Simulation summary

With GFN1-xTB (tight binding), we obtain for zinc-blende GaN (space group F-43m) (+1.5% uniaxial strain along [111]) a volume of 13 A^3/atom. As measured, unstrained GaN (P63mc) has a volume of 11.52 Å³/atom (diffraction).
With MACE-MPA-0 (machine-learned potential), we obtain for ordered Sn0.2Si0.8 (space group R3m, no. 160) a volume of 23 A^3/atom.
With PET-OMat-S (machine-learned potential), we obtain for InGaAl2O6 (space group R3) (+1.6% biaxial strain in the (0001) plane) a volume of 10 A^3/atom.
With PBEsol, we obtain for Ta3Si (space group P42/n) (+1.6% uniaxial strain along [001]) a volume of 17 A^3/atom.
Calculations on WNb3O8 (space group Cmmm, no. 65) (+0.75% (100) biaxial strain) with r2SCAN yield a volume of 12 A^3/atom.
Calculations on W2InCuO8 (space group C2/c, no. 15) (-0.5% (001) biaxial strain) with PET-OMAD-S (machine-learned potential) yield a volume of 11 A^3/atom. Measurements on unstrained W2InCuO8 (C2/c) find a volume of 11.68 Å³/atom (diffraction).
With MACE-MPA-0 (machine-learned potential), we obtain for Bi2MnCa (space group P4/nmm, no. 129) (+3.6% (100) biaxial strain) a volume of 29 A^3/atom. In the lab, unstrained Bi2MnCa (P4/nmm) shows a volume of 28.05 Å³/atom (diffraction).
Calculations on pyrochlore La2Ti2O7 (space group Fd-3m) with LDA yield a volume of 12 A^3/atom. Experimentally, La2Ti2O7 (P21) has a volume of 12.65 Å³/atom (diffraction).
Calculations on Li3FeN2 (space group Ibam) (+1% uniaxial strain along [010]) with PBEsol yield a volume of 9 A^3/atom.
With GFN1-xTB (tight binding), we obtain for AlGa2PAs2 (space group C2, no. 5) (+0.75% (001) biaxial strain) a volume of 23 A^3/atom.
Calculations on t-zirconium oxide (-1% (001) biaxial strain) with rev-vdW-DF2 (remark: doubtful: the cell isn't fully relaxed) yield a volume of 11 A^3/atom. Experiment gives unstrained ZrO2 (P42/nmc) a volume of 11.16 Å³/atom (diffraction).
With PBEsol, we obtain for Ge3Hf3N8 (space group C2, no. 5) a volume of 12 A^3/atom.
With PBE, we obtain for ordered BaZr0.5Ti0.5O3 (space group P4/mmm, no. 123) a volume of 14 A^3/atom.
With rev-vdW-DF2, we obtain for ordered CdS0.25Se0.75 (space group P4/mmm, no. 123) a volume of 22 A^3/atom.
With PBE+D3(BJ), we obtain for ordered MoVS2.5Se1.5 (space group P3m1, no. 156) (uniaxial strain ∥ [1-100]: -1.6%) a volume of 18 A^3/atom.
Calculations on ordered InP0.5As0.5 (space group R3m, no. 160) with PBE yield a volume of 28 A^3/atom.
Calculations on Sn9Pb (space group C2, no. 5) (at 2 GPa) with PBEsol yield a volume of 26 A^3/atom.
Calculations on Sc3AlO6 (space group Cm) (+1.6% uniaxial strain along [010]) with PBE yield a volume of 12 A^3/atom.
With PBEsol, we obtain for WHfO5 (space group Pmn2_1, no. 31) (uniaxial strain ∥ [100]: -0.5%) a volume of 14 A^3/atom.
Calculations on Lu2MgO4 (space group I4/mmm, no. 139) (at 4.5 GPa) with LDA yield a volume of 11 A^3/atom.
Calculations on Sn4Cu3Au4Pd (space group C2/m, no. 12) (at 1.5 GPa) with PBEsol yield a volume of 18 A^3/atom.
Calculations on AlB2-type niobium diboride (space group P6/mmm, no. 191) (uniaxial strain ∥ [0001]: -1%) with r2SCAN yield a volume of 9 A^3/atom.
With rev-vdW-DF2, we obtain for NaPO3 (sodium metaphosphate) (space group R3m, no. 160) a volume of 14 A^3/atom. Experimentally, NaPO3 (P21/c) has a volume of 13.00 Å³/atom (diffraction).
Calculations on SnGeSeTe (space group Pmm2) (-0.75% biaxial strain in the (001) plane) with PET-MAD-S 1.6 (machine-learned potential) yield a volume of 29 A^3/atom.
With PBEsol, we obtain for cubic SrTiO3 (space group Pm-3m) (at 4.5 GPa) a volume of 12 A^3/atom. In experiments on SrTiO3 (Pm-3m) at ambient pressure, the volume is 11.85 Å³/atom (diffraction).
With PET-MAD-S 1.6 (machine-learned potential), we obtain for Cd2Cu2N (space group P4/mmm, no. 123) (at 1.5 GPa) a volume of 15 A^3/atom.
With PET-MAD-S 1.6 (machine-learned potential), we obtain for Pb2SnMg2S5 (space group R3m) a volume of 23 A^3/atom.
Calculations on zinc-blende AlP (space group F-43m) (+2.4% biaxial strain in the (110) plane) with PBE+D3(BJ) yield a volume of 21 A^3/atom.
Calculations on TaN (tantalum mononitride) (space group P6_3/mmc, no. 194) with r2SCAN yield a volume of 11 A^3/atom. As measured, TaN (P63/mmc) has a volume of 9.89 Å³/atom (diffraction).
Calculations on ZnMgNI (space group R3m, no. 160) with PBE yield a volume of 18 A^3/atom.
Calculations on Cd3Zn2S5 (space group R3m) (-1% uniaxial strain along [11-20]) with Stillinger-Weber (force field) yield a volume of 23 A^3/atom.
Calculations on ordered Sn0.5Ge0.5 (space group R-3m, no. 166) with rev-vdW-DF2 yield a volume of 31 A^3/atom.